Computed values

AlZn2AgTe4 [I-42m] / PET-OMat-S (machine-learned potential) / lowest optical-branch frequency at the BZ center (negative for an imaginary mode) 38.37 cm-1 / directionally averaged lattice thermal conductivity κL at 300 K 3.536 W m-1 K-1 / κL (⊥ c, 300 K) 3.635 W m-1 K-1 / c-axis lattice thermal conductivity at 300 K 3.338 W m-1 K-1 / orientation-averaged phonon thermal conductivity at 300 K for isotopically pure material 3.574 W m-1 K-1
Mo2AuC [P63/mmc] / HSE06 / density of states within about 0.2 eV of the Fermi energy 0.451 states/eV per atom
InCu2Ta [Fm-3m] / PBEsol / density of states within about 0.2 eV of the Fermi energy 0.486 states/eV per atom / mean Fermi velocity ⟨vF⟩ 3.608 10⁵ m/s / polycrystalline shear modulus in the Voigt-Reuss-Hill approximation 49.60 GPa / aggregate Young's modulus Y (VRH) 135.0 GPa / c11 197.2 GPa / c12 144.2 GPa
Al3Pd2CuZr3 [P-62m] / PBEsol / lowest optical-branch frequency at the BZ center (negative for an imaginary mode) 118.1 cm-1
MgCd2BeSSe3 [Pm] / optB88-vdW / atomic volume 24.5 A^3/atom
PbCdSTe [Pmm2] / HSE06 / lowest optical-branch frequency at the BZ center (negative for an imaginary mode) 45.30 cm-1
TlSrBr3 [R3c] / BEEF-vdW / atomic volume 41.6 A^3/atom
In3CuNi2 [P-3m1] / SCAN / density of states within about 0.2 eV of the Fermi energy 0.304 states/eV per atom
Cd4SSeTe2 [R3m] / Stillinger-Weber (force field) / atomic volume 29.9 A^3/atom
SrAg2PbCl6 [R-3], at 1.5 GPa / PBEsol / ε(0) 10.4
Al2B3N5 [Imm2] / HSE06+BSE / refractive index at 589 nm including excitonic effects 2.165
ZnMg5S2Te4 [P3m1], (0001) in-plane biaxial strain of -1.2% / HSE06 (remark: without LO-TO splitting) / highest phonon wavenumber at q = 0 (without LO–TO splitting) 377 cm-1
ZnCuAgGeS4 [I-4] / r2SCAN / electron effective mass m* 0.16 m_e
stannite HgCu2SiTe4 / PBEsol (remark: without LO-TO splitting) / highest phonon wavenumber at q = 0 (without LO–TO splitting) 348 cm-1
NiAs-type magnesium telluride / DSH / computed Eg^dir 2.882 eV; vs expt.: MgTe (F-43m): band gap 3.5 eV (quoted in the Experimental column of Table 1)
Ga3InBa [I-4m2] / TM / atomic volume 23.3 A^3/atom
Ru2CuAg [Pmmm] / PBEsol / bulk elastic modulus 205 GPa
Zr2Si2SeS [P4mm] / PET-OMAD-S (machine-learned potential) / isotropic aggregate VS 3.671 km s⁻¹ / Debye temperature from elastic wave velocities 468.6 K
CuNiSr2 [Amm2] / MACE-MPA-0 (machine-learned potential) / enthalpy of formation -0.05 eV atom⁻¹
Ru2ZrSc [Fm-3m] / SevenNet-l3i5 (machine-learned potential) / enthalpy of formation -0.67 eV atom⁻¹
ZnSc3C [Pm-3m] / SevenNet-0 (machine-learned potential) / atomic volume 18.2 A^3/atom
FeCrV4 [P4/mmm] / WC / density of states within about 0.2 eV of the Fermi energy 0.690 states/eV per atom
CuAuBa2 [Amm2] / OFR2 / density of states within about 0.2 eV of the Fermi energy 0.739 states/eV per atom / mean Fermi velocity ⟨vF⟩ 4.154 10⁵ m/s
AuCu [Pmmn] / AM05 (remark: doubtful: it relaxed to a cell whose proportions differ from the given one's by over 8%) / density of states within about 0.2 eV of the Fermi energy 0.267 states/eV per atom / mean Fermi velocity ⟨vF⟩ 9.907 10⁵ m/s